Simulation summary

Q: What does r2SCAN (on a learned potential's structures, which DFT didn't relax again where its forces were small, with any size correction from that potential's own relaxations) give for the potassium sodium titanium fluoride KNaTiF6 (P4/nmm) (ion: Na, by: interstitial, directions: 1)?
A: The Em(Na_i) is 0.52 eV.

Task: estimate the r2SCAN+rVV10 result for Y(OH)F2·H2O (C2/m).
Answer: ρ_calc 3.64 g/cm³, energy relative to the most stable decomposition products 14 meV per atom and E_coh 4.89 eV/atom

Task: estimate the r2SCAN with spin-orbit coupling in second variation result for the manganese technetium chloride MnTcCl6 (P312).
Answer: r2SCAN magnetic anisotropy constant K 0.06 MJ/m³, r2SCAN MAE per magnetic atom 0.037 meV and μ_orb of the most magnetic atom (r2SCAN) 0.001 μ_B

Task: estimate the DFT (r2SCAN) result for the gold aluminum sulfide AuAlS2 (R-3m).
Answer: formation energy from the elements -0.9 eV/atom

Q: What does DFT-PBE give for CaMn3Fe3P4 (P-6m2)?
A: The V/N is 12 Å³/atom.

Task: estimate the r2SCANh result for rubidium magnesium trifluoride (RbMgF3) (R-3).
Answer: formation energy from the elements -3.5 eV/atom

Task: estimate the DFT (LDA) result for C-type aluminium metaphosphate (Cc) (compare: mixture).
Answer: LDA equilibrium volume 11.17 Å³/atom and formation energy in the local density approximation -2.700 eV/atom
In the lab, it shows a volume of 11.39 Å³/atom (diffraction).

Q: What does DFT (r2SCAN) give for LiMnCl3 (P1)?
A: The net magnetization is 0.5 μ_B/atom.

Q: What does r2SCAN+D4 give for the lanthanum actinium molybdenum nitride LaAcMo2N6 (Cm)?
A: The V/N is 13 Å³/atom.

Q: What does hybrid DFT (HSE06) give for sulphohalite (ClFNa6O8S2)?
A: The computed minimum vertical gap between the valence and conduction bands is 6.63 eV, the ρ_calc is 2.48 g/cm³ and the energy relative to the most stable decomposition products is -11 meV per atom.
As measured, it has a density of 2.5 g/cm³ (sulphohalite).

Task: estimate the hybrid DFT (HSE06) result for ordered CuIn0.5Ga0.5S2 (I-4).
Answer: computed minimum vertical gap between the valence and conduction bands 1.67 eV

Task: estimate the r2SCAN+rVV10 result for CuITe (P41).
Answer: ρ_calc 5.82 g/cm³, energy relative to the most stable decomposition products 84 meV per atom and E_coh 2.77 eV/atom

Q: What does PBEsol+DMFT at 600 K with a fixed double counting, paramagnetic give for BFe3N3 (P4mm) (double counting: fixed, kelvin: 600)?
A: The band gap of the paramagnetic state from DMFT is 0.0 eV, the maximum persistent local magnetic moment along one axis in the paramagnetic state (DMFT) is 3.3 μ_B and the maximum DMFT instantaneous local moment √⟨m_z²⟩ is 3.38 μ_B.

Q: What does DFT-PBE give for GdMgAu2 (P4/mmm)?
A: The ρ_calc is 11.05 g/cm³, the E_coh is 3.48 eV/atom and the N(EF) is 0.71 per eV per atom.

Q: What does DFT (r2SCAN) give for the magnesium manganese vanadium sulfide Mg3Mn3V2S8 (P-3m1)?
A: The net magnetization is 0.0 μ_B/atom.

Q: What does r2SCAN+rVV10 give for lithium tetrathioantimonate (Li3SbS4) (Pban)?
A: The V/N is 21 Å³/atom.

Q: What does r2SCAN+rVV10 give for ThMn6Sn6 (P6/mmm)?
A: The V/N is 20 Å³/atom.

Q: What does r2SCAN+U give for the yttrium iron aluminum oxide Y2FeAlO6 (P21/c)?
A: The V/N is 11 Å³/atom.

Q: What does hybrid DFT (HSE06) give for Rb2NaLaAs2 (Ibam)?
A: The computed minimum vertical gap between the valence and conduction bands is 1.64 eV.

Q: What does r2SCAN+U+rVV10 give for potassium tetrachloridoferrate(III) (KFeCl4) (P21/m)?
A: The formation energy from the elements is -1.5 eV/atom.

Task: estimate the DFT (r2SCAN) result for the holmium zirconium nitride HoZrN2 (R-3m).
Answer: ρ_calc 9.08 g/cm³, energy relative to the most stable decomposition products -9 meV per atom and N(EF) 0.23 per eV per atom

Task: estimate the r2SCAN+U result for Cs3NiO6 (C2/c).
Answer: V/N 23 Å³/atom

Q: What does DFT (r2SCAN) give for the lithium palladium oxide Li2PdO3 (C2/m)?
A: The formation energy from the elements is -1.4 eV/atom.

Q: What does hybrid DFT (HSE06) give for the lead platinum oxide PbPtO4 (P21/m)?
A: The net magnetization is 0.0 μ_B/atom.

Task: estimate the r2SCAN+rVV10 result for brucite-type iron dihydroxide.
Answer: ρ_calc 3.69 g/cm³, energy relative to the most stable decomposition products 85 meV per atom and E_coh 4.20 eV/atom
When it is measured, the density is 3.4 g/cm³ (C6 type) and the cohesive energy is 1918.9 kJ/mol (298.15 K, atomisation enthalpy at 298 K).

Task: estimate the DFT (r2SCAN) result for EuFH (Pnma).
Answer: net magnetization 2.3 μ_B/atom

Q: What does rev-vdW-DF2 give for rubidium perchlorate (RbClO4) (I-42m)?
A: The net magnetization is 0.0 μ_B/atom.

Task: estimate the r2SCAN+U+rVV10 result for Br6MnPo (Fdd2).
Answer: formation energy from the elements -0.8 eV/atom

Q: What does BEEF-vdW against the same mixture give for intermetallic Tm3Lu3AuBi2 (P-62m) (compare: mixture)?
A: The ΔE vs. competing-phase mixture (BEEF-vdW) is 24 meV per atom.

Task: estimate the hybrid DFT (HSE06) result for Br6PtSe2 (P-1).
Answer: computed minimum vertical gap between the valence and conduction bands 2.28 eV

Task: estimate the DFT (r2SCAN) result for intermetallic Ta4Co3 (P6/mmm).
Answer: V/N 15 Å³/atom

Task: estimate the the learned potential PET-MAD, at its own relaxed structure and not DFT's result for Ta2BSe2 (P-3m1).
Answer: V0 (MLIP-relaxed structure) 18.24 Å³/atom, formation energy from a machine learning potential at its own optimized geometries -0.914 eV/atom and ML-potential decomposition energy (negative if stable, all structures relaxed with the same potential) 0.0 meV per atom